Computed values

formula & symmetry & case & functional & remark & result & expt. \\
\hline
Ga5Al3Se8 & P3m1 & +1% biaxial strain parallel to (0001) & PBE+D3(BJ) & without LO-TO splitting & highest-frequency Γ mode without LO–TO splitting 408 cm^-1 & - \\
SnGeSi2S8 & Imm2 & - & SevenNet-l3i5 (machine-learned potential) & - & volume per atom 21 Å^3/atom & - \\
SrCuSb & P63/mmc & - & DFT (PBEsol) & - & volume per atom 25 Å^3/atom & - \\
SeMoO6 & Amm2 & - & revTPSS & - & calculated bandgap energy 0.0 eV & - \\
AgAl & R-3m & initial space group R-3m & PET-MAD-S 1.6 (machine-learned potential) & - & ΔHf 0.0 eV per atom & - \\
WMoSe4 & P-6m2 & -0.8% biaxial strain parallel to (0001) & GW (G0W0 from LDA) & - & calculated bandgap energy 1.3 eV & Mo0.5W0.5Se2 (monolayer, P63/mmc): optical gap 1.63 eV (monolayer, 12 K, photoluminescence) \\
SiO2 (silicon dioxide) & C2 & - & DFT (PBE) & - & calculated bandgap energy 5.6 eV & SiO2 (phase not stated): band gap 9.0 eV (300 K) \\
WGeSi & I4mm & pressurized to 3 GPa & DFT (r2SCAN) & - & DOS near EF (about ±0.2 eV) 0.098 states/eV per atom & - \\